We ran DFT-PBEsol on a slab cut parallel to the (100) plane of GaInN2 (about 8 Å thick ({11-20} on the underlying hexagonal axes), with Al for the outermost In) and found that its mean distance to the nearest neighbour is 1.921 Å, its height between the outermost atoms is 6.742 Å and its distance from a replaced site to the nearest atom of the rest of the film is 1.806 Å. When a molybdenum substitutional on magnesium (Mo(Mg)) in zinc blende MgSe in No. 216 (1 in 27) is calculated with PET-OMat-S (machine-learned potential), the substitution energy is 4.53 eV. When the (11-20) surface of BaMnPtO6 in P312 (7.7 Å film) is calculated with DFT-PBEsol, the largest spin moment on one atom is 2.274 μB. We ran hybrid DFT (HSE06) on a neutral P vacancy (site 8 of 8) in Ta3W2Mo3P8 in Pm (32-atom cell, from the pure elements) (remark: doubtful: it includes the strain energy of another functional's geometry) and found that its defect formation energy is 3.87 eV. We ran DFT-PBEsol on the Rh2O3(II)-type Ga2O3 (010) surface (7.5 Å film) and found that its computed smallest direct gap is 0.977 eV. Measurements on bulk Ga2O3 (β, monoclinic, C2/m) find a smallest direct gap of 4.76 eV. We ran hybrid DFT (HSE06) on the tetragonal SnIn4Te5 (100) surface in No. 139 (4.4 Å film) and found that its computed smallest direct gap is 1.228 eV. We ran DFT-PBEsol on monoclinic BiSn3Cu4Ni6 in No. 8 and found that its density of states within about 0.4 eV of the Fermi level is 0.554 states/eV per atom. We ran DFT-PBEsol on the orthorhombic NaK2I3 (100) surface in No. 71 (4.8 Å film) and found that its electron affinity is 1.94 eV. We ran DFT-PBEsol on tetragonal AlCo6Ta in No. 123 and found that its density of states within about 0.4 eV of the Fermi level is 1.309 states/eV per atom, its spin polarisation near the Fermi level is -45.90 %, its largest spin moment on one atom is 1.316 μB, its magnetocrystalline anisotropy (positive for an easy axis) is 0.003 meV/atom, its magnetocrystalline anisotropy per volume (positive for an easy axis) is 0.041 MJ/m³ and its orbital moment of the most magnetic element is 0.053 μB. We ran DFT (r2SCAN) on the rhombohedral W4Ti3 (0001) surface in No. 166 (6.3 Å film) and found that its density of states within about 0.2 eV of the Fermi level is 1.307 states/eV per atom. When Br substituting for C (site 5 of 5) in SiC in P3m1 (1 in 20) is calculated with MACE-MPA-0 (machine-learned potential), the substitution energy is 4.59 eV. We ran DFT-PBEsol on hexagonal SnNi2Sb in No. 187 and found that its volume is 16.7 Å³ per atom. When monoclinic CaH4O2Br2 in No. 12 is calculated with DFT-PBEsol, the median energy of the optical transitions is 8.723 eV. We ran DFT-PBEsol on neutral tin on the copper site (Sn(Cu)) in tetragonal SnCuPd in No. 139 (30-atom cell) and found that its density of states within about 0.4 eV of the Fermi level is 0.326 states/eV per atom. When tetragonal NiRh5Mg2B2 in No. 127 is calculated with DFT (r2SCAN), the lattice constant a is 9.283 Å and the lattice constant c is 2.888 Å. We ran r²SCAN+rVV10 on a two-dimensional crystal of orthorhombic NbO2I in No. 62 (1 layer) and found that its ionization potential is 5.92 eV. We ran hybrid DFT (HSE06) on monoclinic Al2AgLi3Sr2Se8 in No. 3 and found that its computed band gap is 0.46 eV. When LuScV2O8 in I-4 is calculated with DFT-PBEsol, the energy of formation is -2.92 eV per atom. When neutral iridium on the tin site (Ir(Sn)) (4-fold site) in tetragonal Sn2Ir2Ca in No. 129 (30-atom cell, from the pure elements) is calculated with DFT (LDA) (remark: doubtful: it includes the strain energy of another functional's geometry), the defect formation energy is 1.51 eV. When the trigonal VMnKF6 (11-20) surface in No. 149 (8.2 Å film) is calculated with HISS, the ionization potential is 7.54 eV. When cubic Al4Ni16Nb3Ta in No. 215 is calculated with hybrid DFT (HSE06), the volume is 12.1 Å³ per atom. When the tetragonal Ta2TiGe2 (100) surface in No. 127 (10.1 Å film) is calculated with DFT-PBEsol, the density of states within about 0.2 eV of the Fermi level is 0.811 states/eV per atom. When the hexagonal AlCoU (10-10) surface in No. 189 (5.6 Å film) is calculated with DFT (r2SCAN) (remark: doubtful), the density of states within about 0.2 eV of the Fermi level is 0.886 states/eV per atom, the spin polarisation near the Fermi level is 43.71 % and the largest spin moment on one atom is 2.052 μB. We ran TASK on a phosphorus substitutional on sulfur (P(S)) (site 2 of 2) in monoclinic Sr5S4Se in No. 12 (1 in 12) and found that its net spin moment of the cell is 0.993 μB and its largest spin moment on one atom is 0.351 μB. We ran DFT-PBEsol on neutral hydrogen in an interstitial position (H(i)) in monoclinic Zr4N3 in No. 12 (42-atom cell) and found that its density of states within about 0.4 eV of the Fermi level is 0.363 states/eV per atom. When a neutral Ni vacancy (site 2 of 4) in Ir3Ni7 in C2/m (30-atom cell) is calculated with r²SCAN+SOC, the density of states within about 0.4 eV of the Fermi level is 1.549 states/eV per atom. We ran optB88-vdW on BaSr3Ir4 in Pm (remark: doubtful: it includes the strain energy of another functional's geometry) and found that its energy of formation is -0.30 eV per atom. We ran DFT (LDA) on neutral aluminum on the nickel site (Al(Ni)) (site 2 of 4) in monoclinic Al3Ni7 in No. 12 (30-atom cell, Ni-rich) (remark: doubtful: it includes the strain energy of another functional's geometry) and found that its defect formation energy is 1.66 eV. We ran DFT (LDA) on neutral zinc on the cadmium site (Zn(Cd)) (site 1 of 3) in monoclinic Zn3Cd3Mg2S8 in No. 6 (32-atom cell) and found that its computed widest gap near the Fermi level is 1.477 eV and its computed gap between filled and empty levels is 1.477 eV. When the (001) surface of scheelite-type CaMoO4 in I41/a (5.7 Å film) is calculated with DFT-PBEsol, the computed band gap is 3.63 eV. When bulk CaMoO4 (tetragonal scheelite, I41/a) is measured, the band gap is 4.5 eV (single crystal, optical absorption). We ran DFT (r2SCAN) on neutral carbon in an interstitial position (C(i)) in orthorhombic RhIrSr6 in No. 38 (24-atom cell) and found that its largest shift of a host atom is 0.706 Å. When a two-dimensional crystal of Sc2S3 is calculated with DFT-PBEsol, the ionization potential is 6.94 eV.